Calculated properties

When orthorhombic BiRa2CsO5 (Immm) is calculated with r²SCAN + spin-orbit coupling, the valence spin splitting is 0.00 meV, the valence spin splitting coefficient α is 0.00 eV Å, the conduction spin splitting is 0.00 meV and the conduction spin splitting coefficient α is 0.00 eV Å.
When tetragonal CuPt3Fe2 (P4/mmm) is calculated with r2SCAN meta-GGA, the nearest neighbours (Fe–Pt) is 2.65 Å and the nearest neighbours (Pt–Cu) is 2.66 Å.
When tetragonal Tl2RbCsBr8 (I-4) is calculated with r²SCAN+rVV10, the formation energy is -1.08 eV/atom.
When Y4Ir7Ga6 (Im-3m) is calculated with r2SCAN meta-GGA, the states at the Fermi level is 0.47 per eV per atom.
We ran r2SCAN meta-GGA on AcGeRuO6 (P-31c) and found that its mean Bader basin volume (Ac) is 22.4 Å³, its mean Bader basin volume (Ge) is 6.1 Å³, its mean Bader basin volume (Ru) is 9.9 Å³ and its mean Bader basin volume (O) is 13.9 Å³.
We ran r2SCAN meta-GGA on trigonal Pt2AgTe3 (P-3m1) and found that its resistivity times mean free path along worst axis is 146 ×10⁻¹⁶ Ω m².
When rhombohedral Zr2CO (R-3m) is calculated with r2SCAN meta-GGA, the width of hyperbolic range is 0.60 eV and the mean interband ε2 from 800 to 2500 nm is 18.
When the 121Sb Mössbauer spectrum of V6NiSb (Pm-3) is calculated with r2SCAN meta-GGA, the isomer shift against InSb (Sb) is 3.26 mm/s and the quadrupole coupling (Sb) is 0.00 mm/s.
We ran r²SCAN+rVV10 on cubic TiK8P4 (Fd-3m) and found that its mean Bader charge (K) is 0.73 e, its mean Bader charge (Ti) is 1.53 e and its mean Bader charge (P) is -1.83 e.
When CeOI (P4/nmm) is calculated with r²SCAN+rVV10, the effective density of valence states at 300 K is 5.5e+20 per cm³, the distance to the next valence band of its spin is 0.00 eV and the distance to the valence top of the other spin is 2.37 eV.
We ran r2SCAN meta-GGA on tetragonal AuNi6Mo (P4/mmm) and found that its nearest neighbours (Mo–Ni) is 2.50 Å, its nearest neighbours (Ni–Ni) is 2.50 Å and its nearest neighbours (Ni–Au) is 2.56 Å.
We ran r2SCAN meta-GGA on hexagonal Zn7Mg12Ba2 (P-6) and found that its nearest neighbours (Mg–Zn) is 2.69 Å and its nearest neighbours (Ba–Zn) is 3.50 Å.
When cubic AlCr4Hf (F-43m) is calculated with r2SCAN meta-GGA, the absorption of a small sphere in water (400 to 700 nm) is 12 μm²/μm³ and the absorption of a small sphere in water (700 to 1350 nm) is 4.7 μm²/μm³.
We ran r2SCAN meta-GGA on tetragonal In19Mg (P4/mmm) and found that its resistivity times mean free path along worst axis is 11.2 ×10⁻¹⁶ Ω m².
When triclinic C10H24CoN2O16S2 (P-1) is calculated with HSE06 hybrid DFT, the calculated band gap is 4.31 eV.
When orthorhombic In5MgY6 (Cmmm) is calculated with r2SCAN meta-GGA, the mean Bader charge (Y) is 1.36 e, the mean Bader charge (Mg) is 0.39 e and the mean Bader charge (In) is -1.71 e.
We ran r2SCAN meta-GGA on tetragonal GaYCa2O (P4/mmm) (remark: metallic, and in good metals electrons carry most of the heat) and found that its bulk over shear modulus is 1.23, its longitudinal sound speed is 6.01 km/s, its transverse sound speed is 3.76 km/s, its mean sound speed is 4.14 km/s, its Debye temperature is 446 K and its minimum lattice thermal conductivity is 0.99 W/(m K).
When hexagonal Ce3NaGeS7 (P63) is calculated with r2SCAN meta-GGA, the bulk modulus is 63 GPa.
When LiAlH4 (I41/a) is calculated with r²SCAN+rVV10, the electrons per atom (filled shells, Al 3p) is 1.8, the band centre from the valence band top (filled shells, Al 3p) is -2.68 eV, the electrons per atom (filled shells, H 1s) is 1.3 and the band centre from the valence band top (filled shells, H 1s) is -2.30 eV.
When rhombohedral Ni7V6 (R-3m) is calculated with r2SCAN meta-GGA, the volume is 11.8 Å³/atom.
We ran r2SCAN meta-GGA on RuCuZnGa (Pmmm) and found that its mean Bader charge (Ru) is -0.59 e, its mean Bader charge (Cu) is -0.09 e, its mean Bader charge (Zn) is 0.31 e and its mean Bader charge (Ga) is 0.37 e.
We ran r²SCAN+rVV10 on triclinic C19H24N4O3 (P1) and found that its hole mass (along [1−10]) is 2.2 m_e.
We ran r2SCAN meta-GGA on monoclinic copper antimony disulfide (C2/c) and found that its bulk modulus is 32 GPa. In the lab, CuSbS2 (Pnma) shows a bulk modulus of 49 GPa (single crystal, synchrotron single-crystal XRD in neon).
We ran r²SCAN+rVV10 on monoclinic HgBa6Te3I2 (C2/m) and found that its electrons per atom (filled shells, Ba 5p) is 6.0, its band centre from the Fermi level (filled shells, Ba 5p) is -14.85 eV, its electrons per atom (filled shells, Hg 5d) is 10, its band centre from the Fermi level (filled shells, Hg 5d) is -7.62 eV, its electrons per atom (filled shells, Te 5s) is 1.9 and its band centre from the Fermi level (filled shells, Te 5s) is -11.63 eV.